Simulation summary

According to PBE+SOC, CuSn4 in No. 68 (ε_[010] = -3%, uniaxial) (remark: doubtful) has a density of states within about 0.2 eV of the Fermi level of 0.467 states/eV per atom.
According to DFT-PBEsol, zinc-blende cadmium telluride (ε_[111] = +1%, uniaxial) has a volume of 34.4 Å³/atom. In experiments on unstrained CdTe (F-43m), the volume is 34.01 Å³/atom (diffraction).
According to HSEsol, Hf2S3Se in No. 156 has a calculated band gap of 1.32 eV.
According to DFT-PBEsol, Be3CdS2Se2 in R3m has a volume of 17.9 Å³/atom.
At the DFT-PBE level, Pt2SSe in No. 187 shows a formation energy of 0.03 eV/atom.
At the optB86b-vdW level, FeNi in No. 166 shows a net magnetic moment of 1.53 μB/atom. Experimentally, Fe0.5Ni0.5 (alloy, Fm-3m) has a saturation moment per atom of 1.65 μB (magnetisation).
At the HSE06@PBE level, HgZnS2 in No. 186 (sheared by +2.25% between the [1-100] and [0001] axes) shows a calculated smallest direct gap of 1.404 eV.
According to DFT-PBE, cubic STO ((001)-plane biaxial strain: -1.5%) has a volume of 12.0 Å³/atom. Experimentally, unstrained SrTiO3 (Pm-3m) has a volume of 11.85 Å³/atom (diffraction).
At the DFT-PBE level, Ta2O5 in Pmmn (+1.5% uniaxial strain along [010]) (remark: doubtful: the cell may not be fully relaxed) shows a hole mass (harmonic mean over directions) of 2.263 m_e and a uniaxial stress, positive in tension of 3.268 GPa.
At the DFT-PBEsol level, hafnium disilicide (HfSi2) in No. 71 shows a volume of 15.7 Å³/atom. Experimentally, HfSi2 (Cmcm) has a volume of 16.23 Å³/atom (diffraction).
At the DFT-PBEsol level, Ni2GeSi in No. 31 (ε_[001] = +1.5%, uniaxial) shows a density of states within about 0.2 eV of the Fermi level of 0.308 states/eV per atom, an energy relative to the unstrained cell of 0.928 meV/atom and a uniaxial stress, positive in tension of 1.550 GPa.
At the AM05+SOC level, tetragonal rutile stannic oxide ((001)-plane biaxial strain: +1%) shows a calculated smallest direct gap of 0.880 eV. When unstrained SnO2 (P42/mnm) is measured, the band gap is 3.6 eV (bulk).
At the DFT-PBEsol level, BaBiO2Br in I4mm shows a calculated smallest direct gap of 2.273 eV.
According to optB88-vdW, TiNbO4 in No. 65 has a density of states within about 0.2 eV of the Fermi level of 0.565 states/eV per atom.
According to SevenNet-0 (machine-learned potential), InGaAlN3 in No. 156 (remark: without LO-TO splitting) has a highest zone-center phonon frequency of 709 cm-1.
According to rev-vdW-DF2, KLaRu2O6 in No. 38 ((001)-plane biaxial strain: +1.5%) has a volume of 12.6 Å³/atom.
According to DFT-PBEsol, NaMg4LaSb4 in No. 10 (in the NaMg4LaBi4 lattice) has a hole mass (harmonic mean over directions) of 0.234 m_e.
At the DFT-PBEsol level, NbZrO4 in P-4m2 shows a volume of 10.7 Å³/atom.
At the DFT (LDA) level, SnHfSi2O8 in No. 44 (in the SnGeSi2O8 lattice) shows a calculated band gap of 3.61 eV.
According to SevenNet-0 (machine-learned potential), AgLiNb2O6 in No. 146 has a formation energy of -2.14 eV/atom.
At the DFT-PBEsol level, 2H-gallium(III) phosphide shows a lattice constant a of 3.831 Å, a lattice constant c of 6.314 Å, a density of 4.167 g/cm³, a mean distance to the nearest neighbour of 2.351 Å, a shortest distance from P to its first shell of neighbours of 2.351 Å and a longest distance from P to its first shell of neighbours of 2.361 Å. In the lab, GaP (F-43m) shows a density of 4.1297 g/cm³ (single crystal, 300 K). In the lab, GaP (P63mc) shows a = 3.839, c = 6.34 Å (nanostructure, powder X-ray diffraction).
According to DFT-PBE, lanthanum scandate (LaScO3) in No. 156 has a hole mass (harmonic mean over directions) of 1.928 m_e.
According to DFT-r2SCAN, NiSi2 in Fm-3m (+3% uniaxial strain along [001], other dimensions held) has a calculated band gap of 0.00 eV.
At the PBE+SOC level, PbSiO3 in Pm-3m (-0.8% biaxial strain in the (111) plane) shows a mean electron effective mass of 0.29 m_e.
According to DFT (LDA), Pb3ZrTi2O9 in No. 8 has a mean electron effective mass of 0.79 m_e.
At the MACE-MPA-0 (machine-learned potential) level, Cd2F3Cl in R3m (at 2 GPa) shows a volume of 16.1 Å³/atom.
According to SevenNet-l3i5 (machine-learned potential), La3RuAl2O9 in No. 123 has a bulk modulus of 187 GPa.
According to DFT-PBEsol, scandium tantalate (ScTaO4) in No. 36 (remark: doubtful: it includes the strain energy of another functional's geometry) has a formation energy of -3.11 eV/atom.
According to DFT (LDA), MnFe2Co3 in No. 65 (remark: doubtful) has a density of states within about 0.2 eV of the Fermi level of 0.549 states/eV per atom and a spin polarisation near the Fermi level of -1.89 %.
At the HSE03 level, KLaZrTiO6 in No. 82 ((001)-plane biaxial strain: +3%) shows a calculated smallest direct gap of 3.596 eV.
According to LAK, BaYMn2O5 in P4/mmm (no spin) (remark: doubtful: it includes the strain energy of another functional's geometry) has an energy relative to the ferromagnetic start of 2796 meV per Mn atom.
According to DFT-PBEsol, SiGe in I-4m2 (-2.4% biaxial strain in the (001) plane, other dimensions held) (remark: doubtful: the gap is so narrow that the bands may be inverted) has a hole mass (harmonic mean over directions) of 0.156 m_e.